{"formula": "Zn₄CdHgS₆", "sg": "#6", "xc": "DFT (PBEsol)", "cell volume per atom [Å³ per atom]": 21.1}
{"formula": "CoPd", "sg": "#194", "xc": "MEAM (force field)", "cell volume per atom [Å³ per atom]": 13.2}
{"formula": "ordered Ge₁.₅Sn₀.₅SiN₄", "sg": "#166", "xc": "DFT (PBEsol)", "cell volume per atom [Å³ per atom]": 10.0}
{"formula": "rock salt tantalum(IV) carbide", "sg": "#225", "xc": "DFT-LDA", "cell volume per atom [Å³ per atom]": 10.7, "experimental value": "volume 11.04 Å³/atom (diffraction)"}
{"formula": "ordered In₀.₅Al₀.₃₇₅Ga₀.₁₂₅P₀.₅As₀.₅", "sg": "#1", "xc": "PET-OMat-S (machine-learned potential)", "cell volume per atom [Å³ per atom]": 24.9}
{"formula": "SnPtS2Se2", "sg": "P2/m", "xc": "MACE-MPA-0+D3(BJ) (machine-learned potential)", "cell volume per atom [Å³ per atom]": 22.0}
{"formula": "NiCu", "sg": "#12", "xc": "EAM (force field)", "cell volume per atom [Å³ per atom]": 11.3}
{"formula": "ordered RuP₀.₅As₀.₅", "sg": "#26", "xc": "DFT (PBE)", "cell volume per atom [Å³ per atom]": 14.7}
{"formula": "Ti₂NBr", "sg": "#187", "xc": "DFT (PBE)", "cell volume per atom [Å³ per atom]": 13.8}
{"formula": "tin(IV) oxide (SnO₂)", "sg": "#152", "xc": "DFT-LDA", "cell volume per atom [Å³ per atom]": 15.4, "experimental value": "SnO2 (P42/mnm): volume 11.92 Å³/atom (diffraction)"}
{"formula": "PtPdSi2", "sg": "Pmc21", "xc": "MACE-MPA-0 (machine-learned potential)", "cell volume per atom [Å³ per atom]": 15.0}
{"formula": "Sc2CSe", "sg": "P3m1", "xc": "DFT (PBE)", "cell volume per atom [Å³ per atom]": 21.4}
{"formula": "chalcopyrite magnesium silicon arsenide", "xc": "DFT (PBE)", "cell volume per atom [Å³ per atom]": 24.1}
{"formula": "Li₅LaSi₄", "sg": "#83", "xc": "DFT (PBE)", "cell volume per atom [Å³ per atom]": 17.7}
{"formula": "Hf₂ZrCN₂", "sg": "#6", "xc": "DFT (PBEsol)", "cell volume per atom [Å³ per atom]": 11.8}
{"formula": "zirconium digermanide (ZrGe₂)", "sg": "#11", "xc": "MACE-MPA-0 (machine-learned potential)", "cell volume per atom [Å³ per atom]": 18.2, "experimental value": "ZrGe2 (Cmcm): volume 17.78 Å³/atom (diffraction)"}
{"formula": "MoRu", "sg": "#187", "xc": "DFT (PBE)", "cell volume per atom [Å³ per atom]": 14.8}
{"formula": "BiAsS₂I₂", "sg": "#26", "xc": "PBE+D3(BJ)", "cell volume per atom [Å³ per atom]": 28.4}
{"formula": "PtCu₂", "sg": "#164", "xc": "DFT (PBE)", "cell volume per atom [Å³ per atom]": 13.4}
{"formula": "rubidium trifluorocadmate (RbCdF₃)", "sg": "#221", "xc": "SevenNet-0 (machine-learned potential)", "cell volume per atom [Å³ per atom]": 18.3}
{"formula": "C₃Si₅", "sg": "#160", "xc": "MEAM (force field)", "remark": "doubtful: it relaxed to a cell whose proportions differ from the given one's by over 8%", "cell volume per atom [Å³ per atom]": 12.6}
{"formula": "YPaO₄", "sg": "#141", "xc": "r2SCAN meta-GGA", "cell volume per atom [Å³ per atom]": 12.9}
{"formula": "Heusler Co₂NiGe", "sg": "#225", "xc": "PET-OMat-S (machine-learned potential)", "cell volume per atom [Å³ per atom]": 11.4}
{"formula": "zinc blende aluminum monophosphide", "xc": "DFT (PBEsol)", "cell volume per atom [Å³ per atom]": 20.5}
{"formula": "ferroelectric lithium metaniobate", "xc": "DFT (PBEsol)", "cell volume per atom [Å³ per atom]": 10.5, "experimental value": "volume 10.62 Å³/atom (293 K, diffraction)"}
{"formula": "millerite-type nickel monoselenide", "xc": "SevenNet-0 (machine-learned potential)", "cell volume per atom [Å³ per atom]": 16.0, "experimental value": "NiSe (P63/mmc): volume 15.51 Å³/atom (diffraction)"}
{"formula": "FeCoB₂", "sg": "#11", "xc": "DFT (PBE)", "cell volume per atom [Å³ per atom]": 7.8}
{"formula": "indium(II) telluride (InTe)", "sg": "#140", "xc": "SevenNet-0 (machine-learned potential)", "cell volume per atom [Å³ per atom]": 34.0, "experimental value": "InTe (Fm-3m): volume 29.22 Å³/atom (diffraction)"}
{"formula": "Ta₂NbVO₁₀", "sg": "#6", "xc": "LDA+U", "cell volume per atom [Å³ per atom]": 15.6}
{"formula": "HfNbN₂", "sg": "#187", "xc": "PET-MAD-S 1.6 (machine-learned potential)", "cell volume per atom [Å³ per atom]": 11.1}
{"formula": "AgP2", "sg": "P21/c", "xc": "SevenNet-l3i5 (machine-learned potential)", "cell volume per atom [Å³ per atom]": 19.3, "experimental value": "volume 18.76 Å³/atom (diffraction)"}
{"formula": "YTaO4", "sg": "I-4m2", "xc": "revPBE", "cell volume per atom [Å³ per atom]": 15.2, "experimental value": "YTaO4 (P2/c): volume 12.22 Å³/atom (diffraction)"}